Calculated properties

Q: What does r²SCAN give for a sheet of Ca2PbI6 [P-31m] (2 layers)?
A: The electron affinity χ is 2.86 eV.

Task: estimate the GGA-PBEsol result for N substituting for C (site 1 of 2) in Hf4AlC3 [P63/mmc] (16.7% N).
Answer: near-Fermi-level density of states (DOS, window half-width ≈ 0.4 eV) 0.289 states/eV per atom

Q: What does DFT-LDA give for monoclinic Mo$_5$Se$_8$Te$_2$ [Cm, monoclinic]?
A: The reciprocal of the direction-averaged inverse hole effective mass is 0.993 m₀.

Q: What does GGA-PBEsol give for Sn substituting for Cu in CuAlTe2 [I-42d] (1 in 10)?
A: The calculated largest energy gap near the Fermi level is 0.968 eV and the calculated HOMO-LUMO gap is 0.000 eV.
As measured, undoped CuAlTe2 (I-42d) has a band gap of 2.06 eV.

Task: estimate the HISS result for the (1 0 0) facet of tetragonal nickel antimonide (Ni$_3$Sb) [I4/mmm, tetragonal] (9.2 Å slab).
Answer: WF 4.70 eV

Q: What does HSE12 give for the (10$\bar{1}$0) facet of hexagonal cadmium zinc sulfide (Cd$_2$ZnS$_3$) [P6$_3$mc, hexagonal] (3.5 Å slab)?
A: The VBM depth below vacuum is 6.52 eV.

Q: What does MS0 give for the (1 0 0) facet of tetragonal cesium nickel hydride (Cs$_2$NiH$_4$) [I4/mmm, tetragonal] (9.1 Å slab)?
A: The VBM depth below vacuum is 2.87 eV.

Q: What does HSEsol give for the orthorhombic intermetallic Sr$_2$PdAuIn$_4$ (0 1 0) surface [Amm2, orthorhombic] (11.4 Å slab)?
A: The calculated band gap E$_g$ is 0.00 eV.